| Crystal | Space group | Case | Functional | Remark | Result | experimental value |
|---|---|---|---|---|---|---|
| Rb2SbF5 | Cmcm | (001) face, 6.8-Å-thick slab | HSE | - | electron affinity 0.99 eV | - |
| TaNb4Cu4Si4 | I4/m | neutral Si vacancy, 26-atom cell | HSE12s | - | density of states within about 0.4 eV of the Fermi level 0.330 states/eV per atom | - |
| SrInAlTe4 | P4/nbm | (100) surface, 8.2 Å film | GGA-PBEsol | - | surface energy 0.23 J/m² | - |
| full-Heusler Co2FeAl | - | Sb(Fe), 1/8 substitution | GGA-PBEsol | - | substitution energy 0.97 eV | - |
| Mg8Al4Ta4SeN15 | P1 | - | HSE | - | computed widest gap near the Fermi level 3.089 eV; computed gap between filled and empty levels 0.976 eV; largest spin moment on one atom 0.546 μB | - |
| zirconium vanadium oxide (ZrV2O7) | Pa-3 | Ti(Zr), 1/4 substitution | MS0 | doubtful: it includes the strain energy of another functional's geometry | substitution energy 1.42 eV | - |
| VSnS2Se2 | P2/m | sheet, 1 layer | PBEsol+SOC | - | magnetic moment 0.16 μB per atom | - |
| Ba2NH | R3m | V(Ba)⁰ (site 1 of 2), 28-atom supercell | GGA-PBEsol | - | net spin moment of the cell 2 μB; largest spin moment on one atom 0.245 μB | - |
| GeSb2S4 | R3m | Cl(S) (site 1 of 4), doped with 6.25% chlorine and biaxially strained by -0.8% in the (0001) plane | r2SCAN+rVV10 | - | computed widest gap near the Fermi level 0.444 eV; computed gap between filled and empty levels 0.000 eV | - |
| intermetallic CaLa4Au5 | - | film, in (110) orientation,, ≈10-Å-thick layer, film plane {110} in the underlying cubic frame, outermost Ca exchanged for Y | HSE | doubtful: this k-mesh is coarse for a metal | work function 2.92 eV | - |
| rutile (TiO2) | - | - | HSE | - | elastic constant C44 132.5 GPa; Poisson's ratio (Hill average) 0.277; longitudinal speed of sound in a polycrystal 9.775 km/s; transverse speed of sound in a polycrystal 5.431 km/s; elastic Debye temperature 827.7 K | C44 = 124.43 GPa (rutile, single crystal, 298 K), Poisson's ratio = 0.28 (296 K, purity 99.6%, sample density 4.01 g/cm3), longitudinal speed of sound = 9.26 km/s (Voigt-Reuss-Hill average of measured elastic constants), transverse speed of sound = 5.15 km/s (rutile, polycrystal), Debye temperature = 760 K (rutile) |
| ScSbSeTe2 | C2/m | V(Se)⁰ (next to 6 Sc), 30-atom supercell | rVV10 | doubtful: it relaxed to a cell whose proportions differ from the given one's by over 8% | density of states within about 0.4 eV of the Fermi level 0.311 states/eV per atom | - |
| hawleyite (CdS) | - | I(S), 3.7% I doping | DFT-LDA | - | computed widest gap near the Fermi level 0.806 eV; computed gap between filled and empty levels 0.000 eV | undoped CdS (sphalerite, F-43m): band gap = 2.42 eV (298 K) |
| Sn3S3Se2Te | P1 | Bi(Te), 1/4 substitution | DFT-LDA | doubtful: it includes the strain energy of another functional's geometry | substitution energy 0.48 eV | - |
| NbRu2NiAl2 | Amm2 | Ga substituting for Al (next to 4 Al, 2 Nb, 4 Ni and 4 Ru), 12.5% Ga | HSE | - | density of states within about 0.4 eV of the Fermi level 0.417 states/eV per atom | - |
| titanium rhodium silicide (Ti2Rh5Si) | Pbam | Si(Rh)⁰ (next to 6 Rh, 2 Si and 4 Ti), 32 atoms per supercell, pure elements as reference | optB88-vdW | doubtful: it includes the strain energy of another functional's geometry | formation energy 1.16 eV | - |
| TiMo3S2Te6 | P3m1 | Bi(Te) (site 1 of 6), 1/24 substitution | OFR2 | - | density of states within about 0.4 eV of the Fermi level 0.298 states/eV per atom | - |
| intermetallic VCrRuGa | F-43m | - | r²SCAN | doubtful | computed band gap 0.00 eV | - |
| intermetallic YRh2Sn | I4/mmm | - | TM | doubtful: it includes the strain energy of another functional's geometry | formation energy -0.85 eV per atom | - |
| yttrium nickel germanide (YNi6Ge6) | P-31m | V(Ni)⁰, 39-atom supercell | r²SCAN | - | mean outward shift of the defect site's first shell of neighbours -0.042 Å; largest shift of a host atom 0.108 Å | - |
| stannite Cu2HgSnSe4 | I-42m | Ru(Sn), 1/5 substitution | r²SCAN | - | substitution energy 1.41 eV | - |
| zinc-blende ZnO | - | - | GLLB-SC | - | computed widest gap near the Fermi level 2.174 eV; computed gap between filled and empty levels 2.174 eV | band gap = 3.27 eV (zinc blende) |
| intermetallic Zr5RuCo4 | P4/mmm | (110) face, 9.0-Å-thick slab | HSE | - | magnetic moment 0.32 μB per atom | - |
| Zr3GeO8 | I-42m | Mg substituting for Ge, 1 in 4 | r2SCAN+D3(BJ) | - | net spin moment of the cell 2 μB; largest spin moment on one atom 0.112 μB | - |